We ran r²SCAN+rVV10 on the (310) surface of GaTe (space group I4/mcm) and found that its E_surf is 0.34 J m⁻².
When In6AsP5 (space group P31m) is calculated with r²SCAN+rVV10, the mass per unit volume is 4.91 g/cm3, the decomposition energy ΔEd (compound minus competing phases) is 7 meV/atom and the cohesive energy (E_coh) is 3.40 eV/atom.
We ran r²SCAN on the (210) surface of γ′-Fe4N (space group Pm-3m) and found that its E_surf is 2.03 J m⁻².
We ran r²SCAN on Ba1 Os3 Re1 Si4 (space group No. 1) and found that its shear modulus G is 58 GPa and its modulus of elasticity is 152 GPa.
When Cu2WS4 (space group P-42c) is calculated with r²SCANh, the computed Eg is 2.16 eV. Experimentally, Cu2WS4 (I-42m) has an optical gap of 2.1 eV (roughly, at an unstated temperature, by diffuse reflectance, on a powder).
When the (0001) face of Sb2 Te3 (space group No. 164) is calculated with r²SCAN+rVV10, the ionization potential (IP) is 5.12 eV.
We ran r²SCAN+U on Ca1 Fe1 Nb1 O6 Pb1 (space group No. 146) and found that its net spin moment is 0.00 μB/atom.
We ran r²SCAN+rVV10 on TlInS₂-II and found that its computed Eg is 0.89 eV. Experimentally, TlInS2 (C2/c) has a band gap of 2.2 eV (indirect).
When Cl2 Cs2 F2 Pb1 (space group No. 139) is calculated with r²SCAN+rVV10, the bulk modulus K is 28 GPa.
When F1 Ge4 In4 O13 (space group No. 44) is calculated with r²SCAN+rVV10, the mass per unit volume is 6.86 g/cm3, the cohesive energy (E_coh) is 4.84 eV/atom and the DOS at the Fermi level is 0.07 per eV per atom.
We ran r²SCAN on tetragonal YOF and found that its net spin moment is 0.00 μB/atom.
When Po1 Te1 (space group No. 225) is calculated with G0W0@r²SCAN, the τe at 2 eV (G₀W₀) is 5.1 fs, the electron inelastic mean free path λ at 2 eV in the G0W0 approximation is 6.2 nm, the electron inelastic mean free path λ at 5 eV in the G0W0 approximation is 6.2 nm, the τh at 2 eV (G₀W₀) is 6.1 fs and the G0W0 hole inelastic mean free path at 2 eV is 6.5 nm.
We ran r²SCAN+U on the (100) surface of Y2NiGeO6 (space group P21/c) and found that its E_surf is 1.57 J m⁻².
We ran r²SCAN on H1 O1 Sc2 (space group No. 141) and found that its mass per unit volume is 3.92 g/cm3, its decomposition energy ΔEd (compound minus competing phases) is 138 meV/atom and its DOS at the Fermi level is 0.46 per eV per atom.
When LaPr4Ga (space group P-3m1) is calculated with r²SCAN, the E_f is -0.13 eV/atom.
When TiNiGe half-Heusler is calculated with r²SCAN, the atomic volume is 14.9 A^3/atom.
We ran r²SCAN on La1 Te3 (space group No. 63) and found that its photon-energy span of the hyperbolic band is 1.90 eV, its chroma C* is 25, its L* is 72, its a* (CIE 1976 L*a*b*) is 15, its b* component in CIE L*a*b* color space is 21 and its smallest principal value of ħω_p is 0.44 eV.
When Co6Ni8CuGa (space group I4/mmm) is calculated with r²SCAN, the mass per unit volume is 9.11 g/cm3, the decomposition energy ΔEd (compound minus competing phases) is 69 meV/atom, the cohesive energy (E_coh) is 4.54 eV/atom and the DOS at the Fermi level is 0.70 per eV per atom.
We ran r²SCAN+rVV10 on Hg1 In2 Te4 (space group No. 111) and found that its mass per unit volume is 6.33 g/cm3, its decomposition energy ΔEd (compound minus competing phases) is -12 meV/atom and its cohesive energy (E_coh) is 2.67 eV/atom. In experiments on Hg1 In2 Te4 (tetragonal, chalcopyrite type, I-4), the density is 6.595 g/cm³ (calculated from lattice parameters).
We ran derived from AMSET without the carriers' screening of phonons (r²SCAN's bands fitted to HSE06's, with spin-orbit coupling), and from the phonons' Boltzmann equation (r²SCAN+rVV10) on Sc1 Se3 Si1 (space group No. 148) (temperature: 300) and found that its figure of merit zT at 600 K and optimal electron doping, with κl scaled from its 300 K value is 0.2.
We ran r²SCAN+U on Be1 O4 W1 (space group No. 215) (temperature: 300, grain: 20) and found that its phonon thermal conductivity κph in the direction where it is highest, from the Boltzmann equation with r2SCAN+U at 300 K is 26.93 W/m·K, its average lattice thermal conductivity of the isotopically pure crystal at 300 K (BTE, r2SCAN+U) is 27.23 W/m·K, its four-phonon scattering fraction for heat-carrying modes at 300 K from the Boltzmann transport equation with r2SCAN+U is 3.4 %, its mean free path at which the normalized cumulative κph reaches 0.5 at 300 K in r²SCAN+U BTE calculations is 108.2 nm, its lattice thermal conductivity along the a axis at 300 K from the Boltzmann transport equation with r2SCAN+U is 26.93 W/m·K and its lattice contribution to the thermal conductivity along b at 300 K (Peierls–Boltzmann equation, r2SCAN with a Hubbard U correction) is 26.93 W/m·K.
When Pb1 Pt2 Sc1 (space group No. 194) is calculated with r²SCAN, the atomic volume is 19.5 A^3/atom.
When AgThNTe (space group P4/nmm) is calculated with r²SCAN, the net spin moment is 0.00 μB/atom.
When Al1 C1 N1 Si1 (space group No. 156) is calculated with r²SCAN, the mass per unit volume is 3.25 g/cm3, the decomposition energy ΔEd (compound minus competing phases) is 40 meV/atom and the cohesive energy (E_coh) is 6.09 eV/atom.